Calculated properties

Within TPSS, elemental ruthenium is found to have a D(E) averaged from about 0.2 eV below to about 0.2 eV above E_F of 0.837 states/eV per atom and an average v_F of 6.312 10⁵ m/s.
Al3P2Sb (space group P3m1) was studied in HSE06, where its theoretical smallest direct gap equals 1.485 eV.
Experimentally, unstrained Sb2S3 (Pnma) has a volume of 24.38 Å³/atom (293 K, diffraction). Within r2SCAN+D3(BJ), diantimony trisulfide (space group R-3m) ((0001) in-plane biaxial strain of -2.4%) is found to have an average volume per atom of 23.5 Å^3/atom.
La2O6PbSn (space group R-3) ((0001) in-plane biaxial strain of +1%) was studied in PBEsol, where its theoretical E_g equals 2.31 eV.